## BiSbSeTe2, Sn substituting for Sb in a sheet, 1 in 7
GGA-PBEsol results
theoretical largest E_g near the Fermi energy: 0.399 eV
theoretical energy gap between occupied and unoccupied states: 0.021 eV

## ZrSn2S4Se2 (C2/m), arsenic-on-selenium substitution (AsSe), 1 in 12
HSE06+D3(BJ) results
theoretical largest E_g near the Fermi energy: 0.541 eV
theoretical energy gap between occupied and unoccupied states: 0.000 eV

## GaAlAsSb (Cm)
HSE results
theoretical largest E_g near the Fermi energy: 1.078 eV
theoretical energy gap between occupied and unoccupied states: 1.078 eV

## Cu2CdGeSSe3 (P1), mercury-on-cadmium substitution (HgCd), 1 in 5
HSE results
theoretical largest E_g near the Fermi energy: 0.985 eV
theoretical energy gap between occupied and unoccupied states: 0.985 eV

## yttrium vanadium oxide Y2VO5 (C2/c)
HSE results
theoretical largest E_g near the Fermi energy: 2.777 eV
theoretical energy gap between occupied and unoccupied states: 2.777 eV
max. atomic spin moment m_s: 0.769 μB

## delafossite CuGaO2 (R-3m), Cr substituting for Cu, 25% Cr
DD-r2SCANH results
theoretical largest E_g near the Fermi energy: 1.055 eV
theoretical energy gap between occupied and unoccupied states: 1.055 eV
total magnetization of the cell: 5 μB
max. atomic spin moment m_s: 3.450 μB
expt.: undoped CuGaO2 (R-3m): band gap = 2.55 eV (powder, optical absorption)

## CsRbBrI (P4/mmm), tellurium-on-iodine substitution (TeI), 12.5% Te
HSE results
theoretical largest E_g near the Fermi energy: 2.719 eV
total magnetization of the cell: 1 μB
max. atomic spin moment m_s: 0.468 μB

## magnesium zinc selenide MgZn4Se5 (I-4), neutral native selenium interstitial (Se_{i}), 30-atom cell
HSE results
theoretical largest E_g near the Fermi energy: 2.444 eV
theoretical energy gap between occupied and unoccupied states: 2.444 eV

## SiGe (Pmma), Sn substituting for Si (site 3 of 3), 1 in 24
r²SCAN results
theoretical largest E_g near the Fermi energy: 0.593 eV
theoretical energy gap between occupied and unoccupied states: 0.593 eV
expt.: Si0.5Ge0.5 (alloy, amorphous): optical gap = 1.43 eV (film, hydrogenated a-Si,Ge:H, about 50 at.% Ge, magnetron sputtered, Tauc plot)

## willemite-II silicon nitride, neutral silicon vacancy defect (VSi), 28-atom cell
GGA-PBEsol results
theoretical largest E_g near the Fermi energy: 3.278 eV
theoretical energy gap between occupied and unoccupied states: 0.000 eV
expt.: undoped Si3N4 (amorphous): band gap = 5.0 eV (approximate value)

## cesium magnesium cadmium arsenide CsMg3CdAs3 (Pmm2), neutral magnesium-on-cadmium antisite defect (MgCd), 32-atom cell
HSE results
theoretical largest E_g near the Fermi energy: 1.720 eV
theoretical energy gap between occupied and unoccupied states: 1.720 eV

## calcium bismuth oxide CaBiO3 (C2/c), neutral oxygen vacancy defect (VO) (site 2 of 3), 40-atom cell
GGA-PBEsol results
theoretical largest E_g near the Fermi energy: 0.782 eV
theoretical energy gap between occupied and unoccupied states: 0.782 eV

## K2TiO3 (Cmcm), Zr substituting for Ti, 1 in 6
r2SCAN+D3(BJ)-ATM results
theoretical largest E_g near the Fermi energy: 4.109 eV
theoretical energy gap between occupied and unoccupied states: 4.109 eV

## InGa5Te3Se3, neutral Se-on-Te antisite (site 1 of 3) in a sheet, 36-atom cell
r²SCAN results
theoretical largest E_g near the Fermi energy: 2.000 eV
theoretical energy gap between occupied and unoccupied states: 2.000 eV

## indium gallium aluminum nitride In2GaAl5N8 (Cm), neutral nitrogen vacancy defect (VN) (site 6 of 8), 32-atom cell
B3LYP results
theoretical largest E_g near the Fermi energy: 2.247 eV
theoretical energy gap between occupied and unoccupied states: 0.000 eV

## WMoS3Se (Imm2)
PBE0 results
theoretical largest E_g near the Fermi energy: 1.579 eV
theoretical energy gap between occupied and unoccupied states: 1.579 eV

## rubidium sodium tungsten oxide Rb3NaW2O8 (P-3m1), phosphorus-on-oxygen substitution (PO) (2-fold site), 1 in 16
r²SCAN results
theoretical largest E_g near the Fermi energy: 2.195 eV
theoretical energy gap between occupied and unoccupied states: 0.722 eV

## InGa6AlN8 (F-43m), neutral Cu interstitial, 32-atom cell
DD-r2SCANH results
theoretical largest E_g near the Fermi energy: 2.344 eV
theoretical energy gap between occupied and unoccupied states: 0.000 eV

## γ-nickel orthosilicate, platinum-on-nickel substitution (PtNi), 1 in 8
HSE results
theoretical largest E_g near the Fermi energy: 2.333 eV
theoretical energy gap between occupied and unoccupied states: 2.333 eV
total magnetization of the cell: 14 μB
max. atomic spin moment m_s: 1.755 μB

## Ag2GeS2Te (Imm2), Cd substituting for Ag, 25% Cd
HSE results
theoretical largest E_g near the Fermi energy: 0.410 eV
theoretical energy gap between occupied and unoccupied states: 0.000 eV

## cadmium zinc sulfide CdZnS2 (Pm), selenium-on-sulfur substitution (SeS) (site 4 of 8), 1 in 16
GGA-PBEsol results
theoretical largest E_g near the Fermi energy: 1.135 eV
theoretical energy gap between occupied and unoccupied states: 1.135 eV

## GeSiCSn (I2_12_12_1)
N12 results
theoretical largest E_g near the Fermi energy: 0.441 eV
theoretical energy gap between occupied and unoccupied states: 0.441 eV

## HfSn2S6, sheet
sX-LDA results
theoretical largest E_g near the Fermi energy: 1.506 eV
theoretical energy gap between occupied and unoccupied states: 1.506 eV

## Mo4S3Se3Te2 (Cm)
HSE06+D3(BJ) results
theoretical largest E_g near the Fermi energy: 0.834 eV
theoretical energy gap between occupied and unoccupied states: 0.834 eV

## Ag2PbMnCl6 (R-3), neutral Cl vacancy, 30-atom cell
HSE results
remark: doubtful
theoretical largest E_g near the Fermi energy: 1.501 eV

## hafnium zirconium titanium oxide Hf2ZrTiO8 (P-42m), neutral hafnium vacancy defect (VHf), 24-atom cell
r²SCAN results
theoretical largest E_g near the Fermi energy: 2.811 eV
theoretical energy gap between occupied and unoccupied states: 0.000 eV

## Cs2SbOF5 (I4mm)
LDA results
theoretical largest E_g near the Fermi energy: 3.207 eV
theoretical energy gap between occupied and unoccupied states: 3.207 eV

## Tl3AsS3 (R3m), P substituting for As, under +1.6% of biaxial strain in the (0001) plane, 1 in 4
PBE0@PBE results
theoretical largest E_g near the Fermi energy: 1.988 eV
theoretical energy gap between occupied and unoccupied states: 1.988 eV

## In2Ga2P3As (Cm), Pb substituting for In (next to 4 P), 1 in 8
DD-r2SCANH results
theoretical largest E_g near the Fermi energy: 0.432 eV
theoretical energy gap between occupied and unoccupied states: 0.000 eV

## LiMoS2 (P-1)
TASK results
theoretical largest E_g near the Fermi energy: 1.256 eV
theoretical energy gap between occupied and unoccupied states: 1.256 eV

## MgAl2O4 spinel (Fd-3m)
HSE results
theoretical largest E_g near the Fermi energy: 7.216 eV
theoretical energy gap between occupied and unoccupied states: 7.216 eV

## K2LiAs (Cmcm)
LDA results
theoretical largest E_g near the Fermi energy: 0.560 eV
theoretical energy gap between occupied and unoccupied states: 0.560 eV